Simulation summary

At the r²SCAN level, Sr2PdCu [R3m] (-1% biaxial strain in the (11-20) plane) shows a volume per atom of 31.9 Å3/atom.

At the PET-MAD-S 1.6 (machine-learned potential) level, ScTa5 [Cmmm] shows a ΔE_f of 0.08 eV/atom.

At the GGA-PBEsol level, 1T-palladium diselenide (at 15 GPa) (remark: without LO-TO splitting) shows a highest optical phonon frequency at Γ of 257 cm⁻¹. Experiment gives PdSe2 (orthorhombic puckered pentagonal layered, Pbca) at ambient pressure a highest zone-centre phonon of 271.5 cm⁻¹ (300 K, Raman).

At the HSE06 level, D022 VNi3 (+1.6% uniaxial strain along [001], other dimensions held) shows a lowest zone-centre optic mode frequency (negative when imaginary) of 190.6 cm⁻¹.

At the GGA-PBEsol level, Nb3 Ti5 [P4/mmm] shows a lowest zone-centre optic mode frequency (negative when imaginary) of 42.17 cm⁻¹.

At the vdW-DF-cx level, LiZrIrSi [F-43m] (remark: without LO-TO splitting) shows a highest optical phonon frequency at Γ of 432 cm⁻¹.

At the r²SCAN+D3(BJ) level, Ag1 H1 Se1 [Aem2] shows an average electron effective mass of 0.33 m₀.

According to EV93, Al2 Hf1 Mg1 O6 [R3] has a mean clamped-ion dielectric constant of 3.596, a directionally averaged long-wavelength refractive index of 1.896 and a birefringence (n_e − n_o) of -0.046.